According to r²SCAN, Li$_7$Sm$_2$Os (space group P4/mmm, #123) has a volume per atom of 22.9 Å3/atom.

At the r²SCAN level, Ti$_2$ZnN (space group Cmcm, #63) shows a volume per atom of 12.6 Å3/atom.

According to GGA-PBE, bismuth orthovanadate (BiVO$_4$) (space group R3, #146) has a volume per atom of 25.4 Å3/atom. Experiment gives BiVO4 (Pbcn) a volume of 13.51 Å³/atom (diffraction).

At the r²SCAN level, Fe2Si3 (space group P-4c2) shows a volume per atom of 11.7 Å3/atom.

According to r²SCAN, RbPrTe$_4$ (space group P4/nbm, #125) has a volume per atom of 37.7 Å3/atom. As measured, it has a volume of 36.39 Å³/atom (diffraction).

According to r²SCAN, V$_4$Co$_2$Ni$_3$Si$_3$ (space group Amm2, #38) has a volume per atom of 11.6 Å3/atom.

At the r2SCAN+rVV10 level, Cu$_3$CrI$_4$Br$_2$ (space group P1, #1) shows a volume per atom of 27.4 Å3/atom.

According to r2SCANh, NaMg$_4$N$_3$ (space group R-3m, #166) has a volume per atom of 12.9 Å3/atom.

At the PBE0 level, Cs$_2$MgHgF$_6$ (space group Fm-3m, #225) shows a volume per atom of 16.8 Å3/atom.

At the r2SCAN+U level, KPtCrF$_6$ (space group F-43m, #216) shows a volume per atom of 15.4 Å3/atom.

According to r²SCAN, CaCuSi (space group P-6m2, #187) has a volume per atom of 20.0 Å3/atom.

At the r²SCAN level, GdTl3 (space group Pm-3m) shows a volume per atom of 26.8 Å3/atom. Experiment gives it a volume of 25.79 Å³/atom (diffraction).

According to GGA-PBE, hexagonal cerium ruthenium silicide CeRu₃Si₂ (space group No. 191) has a volume per atom of 16.4 Å3/atom.

At the HSEsol level, chalcopyrite zinc silicon diphosphide (space group I-42d, #122) shows a volume per atom of 18.7 Å3/atom.

According to r²SCAN, Na$_{10}$Ba$_2$O$_7$ (space group Cm, #8) has a volume per atom of 16.5 Å3/atom.

At the r²SCAN level, Hf$_6$SiAs$_2$ (space group P-62m, #189) shows a volume per atom of 18.9 Å3/atom.